{"formula": "PtCoFeMn", "sg": "I-4m2, tetragonal", "case": "on the lattice of MnFeCoNi", "xc": "GGA-PBEsol", "net magnetic moment [μB/atom]": 0.51}
{"formula": "CuLi4Br5", "sg": "R3m, rhombohedral", "xc": "HSE", "calculated band gap [eV]": 3.37}
{"formula": "Ga2Al2S5Se", "sg": "C2, monoclinic", "case": "+0.75% biaxial strain in the (001) plane", "xc": "SCAN+rVV10", "calculated band gap [eV]": 1.50}
{"formula": "SnAg4SiS2Te4", "sg": "Cm, monoclinic", "case": "+3.6% uniaxial strain along [010]", "xc": "sX-LDA", "calculated smallest direct gap [eV]": 0.890}
{"formula": "AlCl3", "sg": "C2/c", "case": "at 2 GPa", "xc": "rev-vdW-DF2", "volume [Å³/atom]": 22.3, "measured": "AlCl3 (C2/m) at ambient pressure: volume 22.09 Å³/atom (diffraction)"}
{"formula": "ZnCaO2", "sg": "Pmmn, orthorhombic", "case": "-2.4% biaxial strain in the (001) plane", "xc": "GGA-PBEsol", "longest distance from Zn to its first shell of neighbours [Å]": 2.275, "strain normal to the (001) plane [%]": 1.766}
{"formula": "PbGe14Si", "sg": "P3m1, trigonal", "case": "at 3 GPa", "xc": "GGA-PBEsol", "density of states within about 0.4 eV of the Fermi level [states/eV per atom]": 0.124}
{"formula": "Al5InAs3P3", "sg": "P3m1, trigonal", "case": "-2.25% uniaxial strain along [11-20], other dimensions held", "xc": "GFN1-xTB (tight binding)", "energy relative to the unstrained cell [meV/atom]": 3.522, "uniaxial stress, positive in tension [GPa]": -2.221}
{"formula": "Na2KAsO4", "sg": "I222, orthorhombic", "case": "on the lattice of KAg2AsO4", "xc": "HSE12s", "calculated smallest direct gap [eV]": 5.950}
{"formula": "Sn3V2Se10", "sg": "P-3m1, trigonal", "case": "at 8 GPa", "xc": "rVV10", "density of states within about 0.4 eV of the Fermi level [states/eV per atom]": 0.435, "spin polarisation near the Fermi level [%]": 62.96, "largest spin moment on one atom [μB]": 1.361}
{"formula": "AlNi2Mg", "sg": "P63/mmc, hexagonal", "xc": "GGA-PBEsol", "transverse speed of sound in a polycrystal [km/s]": 3.238, "elastic Debye temperature [K]": 449.4}
{"formula": "Zn5Mo", "sg": "P-62m, hexagonal", "xc": "PBEsol+SOC", "density of states within about 0.2 eV of the Fermi level [states/eV per atom]": 0.474}
{"formula": "Ti2SSe3", "sg": "P-1, triclinic", "xc": "r²SCAN+D3(BJ)", "density of states within about 0.4 eV of the Fermi level [states/eV per atom]": 0.232}
{"formula": "LiLa2FeO6", "sg": "R-3", "case": "+1.5% uniaxial strain along [0001], other dimensions held", "xc": "r²SCAN", "remark": "not the ground state", "net magnetic moment [μB/atom]": 0.30}
{"formula": "MnLa3Sb5", "sg": "P63/mcm, hexagonal", "case": "on the lattice of La3TiSb5", "xc": "r²SCAN", "remark": "doubtful", "density of states within about 0.4 eV of the Fermi level [states/eV per atom]": 0.441}
{"formula": "HfLa2MgO6", "sg": "R3, rhombohedral", "case": "on the lattice of MgY2HfO6", "xc": "DD-r²SCANH", "calculated smallest direct gap [eV]": 7.231, "median energy of the optical transitions [eV]": 11.41}
{"formula": "CdHgO2", "sg": "P4/nmm", "xc": "DFT-LDA", "volume [Å³/atom]": 13.3, "measured": "CdHgO2 (C2/m): volume 15.04 Å³/atom (diffraction)"}
{"formula": "GaInNa2Te4", "sg": "Amm2, orthorhombic", "xc": "LMBJ", "mean electron effective mass [m_e]": 0.26}
{"formula": "TaNbTe", "sg": "P4mm", "xc": "N12-SX", "density of states within about 0.2 eV of the Fermi level [states/eV per atom]": 0.608}
{"formula": "FeKP", "sg": "P4/nmm, tetragonal", "case": "at 1.5 GPa", "xc": "OFR2", "density of states within about 0.2 eV of the Fermi level [states/eV per atom]": 0.559}
{"formula": "ZnIn8", "sg": "I4/mmm", "xc": "MS-B86bl", "remark": "doubtful", "density of states within about 0.2 eV of the Fermi level [states/eV per atom]": 0.394}
{"formula": "rhombohedral bismuth selenide", "sg": "R-3m, rhombohedral", "case": "-0.5% uniaxial strain along [11-20]", "xc": "rev-vdW-DF2", "volume [Å³/atom]": 28.9, "measured": "unstrained Bi2Se3 (R-3m): volume 28.38 Å³/atom (diffraction)"}
{"formula": "Pd2CaBaSi2", "sg": "P4mm, tetragonal", "xc": "r²SCAN", "formation energy [eV/atom]": -0.66}
{"formula": "C8H18N2O4", "sg": "C2/m", "case": "at 2 GPa", "xc": "rVV10", "lowest optical phonon at the zone centre (negative if imaginary) [cm⁻¹]": -104.4}
{"formula": "Sn2HgZnCu4Se4Te4", "sg": "Amm2, orthorhombic", "xc": "vdW-DF2", "remark": "doubtful: it includes the strain energy of another functional's geometry", "formation energy [eV/atom]": -0.17}
{"formula": "Co4FeTi", "sg": "F-43m, cubic", "xc": "GGA-PBEsol", "formation energy [eV/atom]": -0.15}
{"formula": "rocksalt indium monotelluride", "case": "+2% uniaxial strain along [110]", "xc": "r²SCAN+D3(BJ)", "volume [Å³/atom]": 29.5, "measured": "unstrained InTe (Fm-3m): volume 29.22 Å³/atom (diffraction)"}
{"formula": "TaMoN", "sg": "P4/nmm", "case": "-1% uniaxial strain along [001]", "xc": "r²SCAN", "mean transverse strain [%]": 0.241}
{"formula": "TiScNa2O4", "sg": "P2/m, monoclinic", "case": "+0.8% biaxial strain in the (001) plane", "xc": "MACE-MPA-0 (machine-learned potential)", "volume [Å³/atom]": 11.6}
{"formula": "CoCdF5", "sg": "Immm, orthorhombic", "case": "+3.6% shear strain between [010] and [001]", "xc": "HSE", "remark": "doubtful: two programs disagree under PBEsol", "net magnetic moment [μB/atom]": 0.57}
{"formula": "PtV2Nb2", "sg": "Pm, monoclinic", "case": "Pm order with 52% unlike pairs", "xc": "revTPSS", "remark": "doubtful: it includes the strain energy of another functional's geometry", "energy relative to the P2/m order [meV/atom]": -14.71}
{"formula": "AlK3P2", "sg": "C2/c, monoclinic", "xc": "r²SCAN", "formation energy [eV/atom]": -0.47}